First-principles data

Formula  Space group  Theory  Remark  Formation energy [eV per atom]  experimental value
Ca3La6BC2Pb3  No. 12  MS1  doubtful: it includes the strain energy of another functional's geometry  -0.4  -
TaS2  No. 166  TM  doubtful: it includes the strain energy of another functional's geometry  -1.1  TaS2 (P63/mmc): formation enthalpy -354 kJ/mol, or -1.223 eV/atom (powder, Kubaschewski's thermochemical tables)
Y3Co4As4  No. 71  DFT-PBEsol  -  -0.9  -
Cr2HgN  No. 59  hybrid DFT (HSE06)  doubtful: it includes the strain energy of another functional's geometry  0.1  -
AuCuSb2O2Se2  No. 115  hybrid DFT (HSE06)  doubtful: it includes the strain energy of another functional's geometry  -0.5  -
Ni2Co3Ga  No. 65  PET-OMat-S (machine-learned potential)  -  -0.1  -
CrFeAl  I4mm  DFT-PBEsol  -  -0.2  -
LuAlSi2  P-3m1  hybrid DFT (HSE06)  -  -0.4  -
ZrRuSi  No. 129  DFT (LDA)  doubtful: it includes the strain energy of another functional's geometry  -0.8  -
BaCuMnTe3  No. 11  DFT-PBEsol  -  -0.6  -
Mo4Cu3Ni3  No. 156  MACE-MPA-0 (machine-learned potential)  -  0.2  -
HgAlGaSe2Te2  C2  DFT-PBEsol  -  -0.4  -
C2H7N3Se2  P-1  r2SCAN+rVV10  -  0.0  -
CaNi3Si2  P6/mmm  PET-OMat-S (machine-learned potential)  -  -0.6  -
Ir2NiCuAl6  Amm2  DFT (r2SCAN)  -  -0.6  -
Rb2SbSeCl5  No. 107  vdW-DF3-opt1  -  -1.3  -